First-principles data

Compound; Space group; System; Theory; Remark; Net magnetic moment [μB per atom]; measured
MnAu2; I4/mmm; on the lattice of TiAu2; vdW-DF-cx; -; 1.3; unstrained MnAu2 (I4/mmm): saturation moment per atom = 1.16 μB (in a saturating field, field-induced ferromagnetic state, above 20 kOe)
FeRhCoSi; #216; +1% [001] uniaxial strain; r2SCAN; -; 1.4; -
CrPdFe2Ni2; #44; -; HSE06; not the ground state; 2.1; -
L12 VNi3; #221; -; MS1; -; 0.3; -
TiReSeTe3; #156; -; HISS; doubtful; 0.0; -
Ca2MoInN; P4/mmm; -; HSE06; -; 0.4; -
L12 FePt3; #221; -1.6% (001) biaxial strain; PBEsol; not the ground state; 1.1; unstrained Fe0.25Pt0.75 (alloy, Fm-3m): saturation moment per atom = 0.94 μB (4.2 K, magnetization)
Ca2Co3Au; R-3m; +2% biaxial strain in the (10-10) plane; HSE06; -; 0.7; -
TbCu2Al3; #191; -; HSE06; -; 1.0; -
PdNi2Tl; #123; -; AM05+SOC; -; 0.2; -
MnCu2Sb; #225; -; PBEsol; -; 1.0; -
RbMoF6; #148; -; LDA; -; 0.1; -